At the DFT-PBEsol level, Ir4Pt2AlCo5 (space group I4/mmm) (remark: doubtful) shows a density of 16.14 g/cm³, a mean distance to the nearest neighbour of 2.573 Å, a lattice constant a of 3.756 Å, a lattice constant c of 21.59 Å, a mean distance from Al to its 12 nearest neighbours of 2.634 Å and a mean distance from Co to its 12 nearest neighbours of 2.616 Å.
At the DFT-r2SCAN level, CdYCu (space group P-62m) shows a density of 7.089 g/cm³, a mean distance to the nearest neighbour of 2.816 Å, a lattice constant a of 7.420 Å, a lattice constant c of 3.904 Å and a mean distance from Cd to its 12 nearest neighbours of 3.087 Å.
According to r2SCAN+D3(BJ), ordered Hf0.5Zr0.5I1.5Br0.5Cl (space group P1) has a density of 4.860 g/cm³, a mean distance to the nearest neighbour of 2.671 Å, a lattice constant a of 6.287 Å, a lattice constant b of 6.765 Å, a lattice constant c of 7.247 Å and a mean distance from I to its 2 nearest neighbours of 2.881 Å.
At the DFT-r2SCAN level, Ga3FeN4 (space group P-43m) (remark: not the ground state) shows a density of 5.780 g/cm³, a mean distance to the nearest neighbour of 1.955 Å, a lattice constant a of 4.518 Å, a mean distance from Ga to its 4 nearest neighbours of 1.953 Å and a mean distance from Fe to its 4 nearest neighbours of 1.967 Å.
At the DFT-r2SCAN level, ZrNbTa2SiGe (space group Imm2) shows a density of 10.14 g/cm³, a mean distance to the nearest neighbour of 2.706 Å, a lattice constant a of 5.360 Å, a lattice constant b of 5.362 Å, a lattice constant c of 14.73 Å and a mean distance from Ge to its 9 nearest neighbours of 2.754 Å.
At the DFT-PBEsol level, ordered Na0.5Li0.5MnCl3 (space group R3) shows a density of 2.761 g/cm³, a mean distance to the nearest neighbour of 2.503 Å, a lattice constant a of 6.426 Å, a lattice constant c of 17.79 Å, a mean distance from Na to its 6 nearest neighbours of 2.766 Å and a mean distance from Li to its 6 nearest neighbours of 2.608 Å.
At the DFT-r2SCAN level, Ga5N3Se2S (space group Pmm2) shows a density of 5.538 g/cm³, a mean distance to the nearest neighbour of 2.077 Å, a lattice constant a of 3.442 Å, a lattice constant b of 10.43 Å, a lattice constant c of 4.849 Å and a mean distance from Se to its 2 nearest neighbours of 2.369 Å.
At the DFT-r2SCAN level, ordered Cd0.8Hg0.2S0.4Te0.4Se0.2 (space group Cm) shows a density of 5.829 g/cm³, a mean distance to the nearest neighbour of 2.619 Å, a lattice constant a of 22.83 Å, a lattice constant b of 4.399 Å, a lattice constant c of 6.179 Å and a β of the conventional cell of 105.7 °.
According to DFT-PBEsol, ordered Ba0.5Sr0.5AgSbSe3 (space group Pm) has a density of 6.069 g/cm³, a mean distance to the nearest neighbour of 2.802 Å, a lattice constant a of 8.434 Å, a lattice constant b of 4.189 Å, a lattice constant c of 9.259 Å and a β of the conventional cell of 104.4 °.
According to DFT-r2SCAN, CuAuAgZn4 (space group P2/m) has a density of 9.608 g/cm³, a mean distance to the nearest neighbour of 2.524 Å, a lattice constant a of 7.321 Å, a lattice constant b of 4.276 Å, a lattice constant c of 7.456 Å and a β of the conventional cell of 111.1 °.
According to HSE06+D3, ordered ScSbS1.5Te1.5 (space group Pm) has a density of 4.912 g/cm³, a mean distance to the nearest neighbour of 2.674 Å, a lattice constant a of 6.910 Å, a lattice constant b of 3.938 Å, a lattice constant c of 10.42 Å and a β of the conventional cell of 104.4 °.
At the DFT-PBEsol level, LiTi3Co8Si4 (space group Pm-3m) shows a density of 6.873 g/cm³, a mean distance to the nearest neighbour of 2.428 Å, a lattice constant a of 5.619 Å, a mean distance from Ti to its 8 nearest neighbours of 2.430 Å and a mean distance from Li to its 8 nearest neighbours of 2.443 Å.
According to DFT-r2SCAN, Ca2Bi2TeSe3Br2 (space group Cm) has a density of 5.234 g/cm³, a mean distance to the nearest neighbour of 2.824 Å, a lattice constant a of 14.06 Å, a lattice constant b of 4.215 Å, a lattice constant c of 10.97 Å and a β of the conventional cell of 93.48 °.
At the DFT-HSE06 level, ordered Sn2HgSe1.5Te1.5 (space group Pm) shows a density of 6.648 g/cm³, a mean distance to the nearest neighbour of 2.803 Å, a lattice constant a of 7.672 Å, a lattice constant b of 4.429 Å, a lattice constant c of 11.28 Å and a β of the conventional cell of 102.9 °.
At the DFT-HSE06 level, ordered Rb2AgP0.5As0.5 (space group Amm2) shows a density of 4.190 g/cm³, a mean distance to the nearest neighbour of 3.010 Å, a lattice constant a of 6.260 Å, a lattice constant b of 10.48 Å, a lattice constant c of 8.014 Å and a mean distance from Rb to its 15 nearest neighbours of 3.861 Å.
At the r2SCAN+D3(BJ) level, AuBiSbF12 (space group P1) shows a density of 5.781 g/cm³, a mean distance to the nearest neighbour of 1.965 Å, a lattice constant a of 5.031 Å, a lattice constant b of 5.426 Å, a lattice constant c of 8.687 Å and a mean distance from Sb to its 6 nearest neighbours of 1.910 Å.
According to DFT-r2SCAN, ordered BeSn0.5Si0.5Sb2 (space group I-4) has a density of 5.114 g/cm³, a mean distance to the nearest neighbour of 2.519 Å, a lattice constant a of 5.955 Å, a lattice constant c of 11.94 Å and a mean distance from Sb to its 4 nearest neighbours of 2.588 Å.
According to DFT-r2SCAN, vacancy-ordered double perovskite Rb2SnCl6 has a density of 3.162 g/cm³, a mean distance to the nearest neighbour of 2.704 Å, a lattice constant a of 10.18 Å and a mean distance from Cl to its nearest neighbour of 2.448 Å. Experiment gives it a = 10.02 Å (single crystal, 105 K, single-crystal X-ray diffraction).
At the r2SCAN+D3(BJ) level, Ru2Ag3AuO10 (space group Pmm2) shows a density of 6.266 g/cm³, a mean distance to the nearest neighbour of 1.898 Å, a lattice constant a of 5.826 Å, a lattice constant b of 6.219 Å, a lattice constant c of 6.456 Å and a mean distance from Ag to its 4 nearest neighbours of 2.211 Å.
According to DFT-r2SCAN, BaSr2SnO (space group P4/mmm) has a density of 5.083 g/cm³, a mean distance to the nearest neighbour of 2.841 Å, a lattice constant a of 5.221 Å and a mean distance from Sr to its 2 nearest neighbours of 2.610 Å.
At the DFT-HSE06 level, Cs2CaI3Cl (space group Immm) shows a density of 3.620 g/cm³, a mean distance to the nearest neighbour of 3.231 Å, a lattice constant a of 5.417 Å, a lattice constant b of 6.185 Å, a lattice constant c of 19.77 Å and a mean distance from I to its nearest neighbour of 3.142 Å.
According to DFT-r2SCAN, NbTa5W3 (space group Imm2) has a density of 16.54 g/cm³, a mean distance to the nearest neighbour of 2.785 Å, a lattice constant a of 3.244 Å, a lattice constant b of 9.747 Å, a lattice constant c of 9.839 Å and a mean distance from W to its 8 nearest neighbours of 2.787 Å.
At the DFT-r2SCAN level, Hg2MgBe2Se3Te2 (space group Cm) shows a density of 6.052 g/cm³, a mean distance to the nearest neighbour of 2.413 Å, a lattice constant a of 14.06 Å, a lattice constant b of 4.120 Å, a lattice constant c of 10.19 Å and a β of the conventional cell of 119.6 °.
According to DFT-HSE06, ordered In0.5Ga0.5AlBAs3 (space group Pm) has a density of 4.847 g/cm³, a mean distance to the nearest neighbour of 2.245 Å, a lattice constant a of 6.743 Å, a lattice constant b of 3.816 Å, a lattice constant c of 9.450 Å and a β of the conventional cell of 90.49 °.